At the PET-OMAD-S (machine-learned potential) level, monoclinic Ga3AlPBi3 in Cm, #8 shows an arithmetic mean of the Voigt and Reuss shear moduli of 20.91 GPa and a Young's modulus E in the Hill approximation of 54.52 GPa.
At the PET-MAD-S 1.6 (machine-learned potential) level, trigonal Mo3WN4 in P-3m1, #164 shows an arithmetic mean of the Voigt and Reuss shear moduli of 171.3 GPa, a Young's modulus E in the Hill approximation of 432.4 GPa, an elastic tensor component C11 of 460.0 GPa, an elastic tensor component C12 of 200.1 GPa, an elastic tensor component C13 of 211.5 GPa and an elastic tensor component C33 of 572.9 GPa.
At the PET-OMAD-S (machine-learned potential) level, rhombohedral PbAlAu2Li4 in R3m, #160 shows an arithmetic mean of the Voigt and Reuss shear moduli of 21.27 GPa, a Young's modulus E in the Hill approximation of 56.87 GPa, an elastic tensor component C11 of 106.8 GPa, an elastic tensor component C12 of 39.26 GPa, an elastic tensor component C13 of 32.92 GPa and an elastic tensor component C33 of 100.6 GPa.
At the MACE-MPA-0 (machine-learned potential) level, α-Ta shows an arithmetic mean of the Voigt and Reuss shear moduli of 34.27 GPa, a Young's modulus E in the Hill approximation of 97.33 GPa, an elastic tensor component C11 of 240.6 GPa, an elastic tensor component C12 of 184.0 GPa, an elastic tensor component C44 of 38.95 GPa and a ν (Hill average) of 0.420. Measurements on Ta (Im-3m) find a shear modulus of 66.4 GPa, a Young's modulus of 186 GPa (wire), a C11 of 260.2 GPa (bcc, 298 K), a C12 of 161 GPa (bcc), a C44 of 82.6 GPa (single crystal) and a Poisson's ratio of 0.34 (polycrystal, annealed, commercial purity).
According to PET-OMAD-S (machine-learned potential), cubic TiNb in Pm-3m, #221 has an arithmetic mean of the Voigt and Reuss shear moduli of 2.02 GPa, a Young's modulus E in the Hill approximation of 6.01 GPa, an elastic tensor component C11 of 117.7 GPa, an elastic tensor component C12 of 115.5 GPa, an elastic tensor component C44 of 3.01 GPa and a ν (Hill average) of 0.491. As measured, Ti0.5Nb0.5 (alloy, Im-3m) has a Young's modulus of 85 GPa (polycrystal, annealed 800 °C and water quenched).
According to MACE-MPA-0 (machine-learned potential), triclinic ZrGeSi2N4O2 in P1, #1 has an arithmetic mean of the Voigt and Reuss shear moduli of 46.80 GPa, a Young's modulus E in the Hill approximation of 119.8 GPa, a ν (Hill average) of 0.280, a longitudinal wave speed c_L in a polycrystal of 6.556 km s⁻¹, a v_t (polycrystal) of 3.622 km s⁻¹ and a Debye temperature from elastic constants of 494.6 K.
According to MACE-MPA-0 (machine-learned potential), trigonal NbVN2 in P-3m1, #164 has an arithmetic mean of the Voigt and Reuss shear moduli of 142.5 GPa, a Young's modulus E in the Hill approximation of 371.7 GPa, an elastic tensor component C11 of 517.6 GPa, an elastic tensor component C12 of 232.6 GPa, an elastic tensor component C13 of 197.2 GPa and an elastic tensor component C33 of 564.8 GPa.
At the DFT-PBEsol level, tetragonal CSi5 in I-4m2, #119 shows an arithmetic mean of the Voigt and Reuss shear moduli of 69.26 GPa, a Young's modulus E in the Hill approximation of 172.9 GPa, an elastic tensor component C11 of 197.3 GPa, an elastic tensor component C12 of 63.44 GPa, an elastic tensor component C13 of 77.29 GPa and an elastic tensor component C33 of 200.1 GPa.
According to PBEsol+D3(BJ), fluorite-type HgF2 has an arithmetic mean of the Voigt and Reuss shear moduli of 18.64 GPa, a Young's modulus E in the Hill approximation of 53.27 GPa, an elastic tensor component C11 of 178.0 GPa, an elastic tensor component C12 of 97.65 GPa and an elastic tensor component C44 of 10.51 GPa.
According to DFT-PBE, tetragonal SnMgN2 in P-4m2, #115 has an arithmetic mean of the Voigt and Reuss shear moduli of 61.45 GPa, a Young's modulus E in the Hill approximation of 158.2 GPa, an elastic tensor component C11 of 247.3 GPa, an elastic tensor component C12 of 34.70 GPa and an elastic tensor component C13 of 96.37 GPa.
According to MACE-MPA-0 (machine-learned potential), PbSn3S4 in R-3m has an arithmetic mean of the Voigt and Reuss shear moduli of 21.87 GPa, a Young's modulus E in the Hill approximation of 57.88 GPa, an elastic tensor component C11 of 83.11 GPa, an elastic tensor component C12 of 35.44 GPa, an elastic tensor component C13 of 46.03 GPa and an elastic tensor component C33 of 69.80 GPa.
According to DFT-PBEsol, diamond-structure Si (at 8 GPa) has an arithmetic mean of the Voigt and Reuss shear moduli of 62.03 GPa, a Young's modulus E in the Hill approximation of 159.8 GPa, an elastic tensor component C11 of 187.4 GPa, an elastic tensor component C12 of 95.21 GPa and an elastic tensor component C44 of 75.68 GPa. Measurements on Si (Fd-3m) find a shear modulus of 66.6 GPa (isotropic aggregate from single-crystal data). Measurements on Si (Fd-3m) at ambient pressure find a Young's modulus of 169 GPa (single crystal, bulk crystal). Measurements on Si (cubic, Fd-3m) at ambient pressure find a C44 of 79.56 GPa (single crystal). Measurements on Si (diamond cubic, Fd-3m) at ambient pressure find a C11 of 165.7 GPa (single crystal, 300 K, picosecond acoustics phonon imaging). Measurements on Si (diamond, Fd-3m) at ambient pressure find a C12 of 63.9 GPa (single crystal, pure).
According to MACE-MPA-0 (machine-learned potential), monoclinic Sn2Cu5Ag in Pm, #6 has an arithmetic mean of the Voigt and Reuss shear moduli of 27.22 GPa, a Young's modulus E in the Hill approximation of 74.64 GPa, a ν (Hill average) of 0.371, a longitudinal wave speed c_L in a polycrystal of 3.837 km s⁻¹, a v_t (polycrystal) of 1.739 km s⁻¹ and a Debye temperature from elastic constants of 235.2 K.
According to PET-OMAD-S+D3(BJ) (machine-learned potential), tetragonal In2AsSb in P-4m2, #115 has an arithmetic mean of the Voigt and Reuss shear moduli of 22.38 GPa, a Young's modulus E in the Hill approximation of 58.79 GPa, an elastic tensor component C11 of 89.06 GPa, an elastic tensor component C12 of 26.83 GPa, an elastic tensor component C13 of 42.63 GPa and an elastic tensor component C33 of 70.55 GPa.
According to GFN1-xTB (tight binding), α-Sn in Fd-3m has an arithmetic mean of the Voigt and Reuss shear moduli of 17.91 GPa, a Young's modulus E in the Hill approximation of 48.77 GPa, an elastic tensor component C11 of 74.49 GPa, an elastic tensor component C12 of 50.97 GPa, an elastic tensor component C44 of 23.74 GPa and a ν (Hill average) of 0.362. Measurements on Sn (Fd-3m) find a C11 of 69 GPa (inelastic neutron scattering), a C12 of 29.3 GPa (gray tin) and a C44 of 36.2 GPa (gray tin, 300 K). Measurements on Sn (I41/amd) find a shear modulus of 18.4 GPa (cast) and a Poisson's ratio of 0.36. Measurements on Sn (tetragonal (white tin), I41/amd) find a Young's modulus of 53 GPa.
At the PET-MAD-S 1.6 (machine-learned potential) level, trigonal InBP2 in P3m1, #156 shows an arithmetic mean of the Voigt and Reuss shear moduli of 48.34 GPa, a Young's modulus E in the Hill approximation of 122.9 GPa, an elastic tensor component C11 of 135.5 GPa, an elastic tensor component C12 of 47.92 GPa, an elastic tensor component C13 of 54.11 GPa and an elastic tensor component C33 of 254.1 GPa.